Simulation summary

With r2SCAN, we obtain for Mo substituting for Ta (site 1 of 3) in TiTa3Nb2C3 (space group P3m1) (1 in 12) a substitutional energy of 0.69 eV.
Calculations on Bi_Sb in Hf2Sb (space group I4/mmm, #139) (1 in 16) with HSE12s yield a DOS within ~0.4 eV of EF of 0.581 states/eV per atom.
Calculations on GaCo2Sc3 (space group P4/mmm, #123) with HSEsol yield a DOS within ~0.4 eV of EF of 0.323 states/eV per atom, a spin polarisation near the Fermi level of 27.69 % and a largest on-site spin moment of 1.493 μB.
With r2SCAN, we obtain for the (110) surface of Ba2Sr8Mg (space group C2/m) (12.1 Å film) a surface energy per unit area of 0.39 J/m^2.
Calculations on neutral V_H in rubidium hydride (space group Pm-3m, #221) (32-atom cell) with HSE06 yield a calculated widest band gap in the vicinity of the Fermi level of 2.118 eV, a calculated energy gap between occupied and unoccupied states of 1.071 eV, a cell spin magnetic moment of 1 μB and a largest on-site spin moment of 0.013 μB. Experiment gives undoped RbH (Fm-3m) an optical gap of 4.91 eV (at an unstated temperature, by optical transmission).
With r2SCAN+rVV10, we obtain for the (101) surface of Ti2RuNi2Al5 (space group P4/mmm) (8.6 Å film) (remark: doubtful: it includes the strain energy of another functional's geometry) a surface energy per unit area of 2.60 J/m^2.
Calculations on Ga2Au2YBa7 (space group Imma, #74) (far pair) with PBEsol yield a DOS within ~0.4 eV of EF of 0.953 states/eV per atom.
Calculations on CuMnBiSe3 (space group P21/m) with LDA (remark: not the ground state) yield a total magnetic moment per atom of 0.83 μB per atom.